Calculated properties

DFT-r2SCAN run on VMnGe (F-43m) finished: mean atomic volume = 16 A^3/atom
rev-vdW-DF2 run on NaAsS2 (Cc, No. 9) finished: mean atomic volume = 23 A^3/atom [experiment: NaAsS2 (P21/c): volume 23.00 Å³/atom (diffraction)]
DFT-PBEsol run on LiHg2AlCl6 (lithium mercury aluminum chloride) (P1, No. 1) finished: mean atomic volume = 27 A^3/atom
r²SCAN+rVV10 run on Au2S3O12 (P-1, No. 2) finished: mean atomic volume = 18 A^3/atom
DFT-HSE06 run on LiSrN (lithium strontium nitride) (P42/mmc, No. 131) finished: mean atomic volume = 18 A^3/atom
DFT-r2SCAN run on cadmium(II) iodate (P21, No. 4) finished: mean atomic volume = 16 A^3/atom [experiment: Cd(IO3)2 (P212121): volume 15.86 Å³/atom (diffraction)]
rev-vdW-DF2 run on GeBr3Cl (P63mc) finished: mean atomic volume = 34 A^3/atom
DFT-r2SCAN run on Cs2TiS3 (cesium titanium sulfide) (Cmcm, No. 63) finished: mean atomic volume = 32 A^3/atom